First-principles data

CsRb5Au2Br4 [C2/m], -0.5% biaxial strain in the (001) plane
functional: optB88-vdW
calculated direct band gap: 3.288 eV

ScAl3N4 [Amm2], -0.8% uniaxial deformation along [010]
functional: HSE06
calculated direct band gap: 4.391 eV

Sr2ZnSe2F2 [P-4m2]
functional: mBEEF
calculated direct band gap: 2.749 eV

Sb2SnSe5 [P1], (001) biaxial strain, ε = -2.4%
functional: rVV10
calculated direct band gap: 0.910 eV

Li2In2Se3Te [C2], on the lattice of Li2Ga2Se3Te
functional: DD-PBE0
calculated direct band gap: 2.702 eV

rocksalt BaO, (110) biaxial strain, ε = +1%
functional: r²SCAN
calculated direct band gap: 2.382 eV
expt.: unstrained BaO (NaCl type, Fm-3m): smallest direct gap = 3.98 eV (single crystal, 2 K, direct gap at X point)

ZnMoN2 [P63mc], +2% biaxial strain in the (10-10) plane
functional: HSE06
remark: doubtful
calculated direct band gap: 1.817 eV

NaCa2InCl6 [R3]
functional: LAK
calculated direct band gap: 3.938 eV

SrY2O4 [Fd-3m], on the lattice of SrIn2O4
functional: LDA
calculated direct band gap: 4.208 eV
expt.: unstrained SrY2O4 (Pnma): band gap = 6.1 eV (vacuum-ultraviolet reflectance)

KAuO2 [Cmcm], -0.75% biaxial strain in the (001) plane
functional: HSE06
calculated direct band gap: 3.719 eV

ilmenite-type SnTiO3 [R-3]
functional: HISS
calculated direct band gap: 3.159 eV

InGaBP3 [Imm2], cell parameters taken from InGaBAs3
functional: HSE06
calculated direct band gap: 1.184 eV

Ag2CdSnS2Se2 [Fmm2]
functional: HSE06
calculated direct band gap: 0.935 eV
hole effective mass (harmonic mean over directions): 0.307 m0

Ca2MgS3 [Immm]
functional: v2-sregTM
calculated direct band gap: 3.344 eV

rhombohedral Bi2Te3 [R-3m]
functional: HLE16
calculated direct band gap: 0.929 eV
expt.: smallest direct gap = 0.18 eV

2H-WSe2, under uniaxial strain of +3% in the [11-20] direction, other dimensions fixed
functional: rev-vdW-DF2
calculated direct band gap: 1.345 eV
expt.: unstrained WSe2 (P63/mmc): smallest direct gap = 1.69 eV (0 K, reflectance of the A exciton)

Si2STeSe2 [Cm]
functional: HSE06+D3(BJ)
calculated direct band gap: 2.341 eV

Be2Cd3STe4 [R3m]
functional: r²SCAN
calculated direct band gap: 1.041 eV

Ag2HgGeSe2Te2 [Fmm2]
functional: HSE06
calculated direct band gap: 0.370 eV

ZnTe, [110]–[001] shear strain: +3%
functional: WC
calculated direct band gap: 1.060 eV
expt.: unstrained ZnTe (F-43m): band gap = 2.26 eV (bulk)

BAl2As2Sb [Pm]
functional: mBJ
calculated direct band gap: 1.545 eV

La2SnSe4 [C2/m], cell parameters taken from Y2SnSe4
functional: HSE06
calculated direct band gap: 1.718 eV

Sn2Si3Ge5 [R3m], [0001]–[1-100] shear strain: +2.25%
functional: HSE06
calculated direct band gap: 0.378 eV
E(ε) − E(0): 1.730 meV/atom
τ: 1.007 GPa

kesterite Cu2ZnGeS4
functional: GLLB-SC
calculated direct band gap: 1.927 eV
expt.: band gap = 2.11 eV (10 K, optical transmission)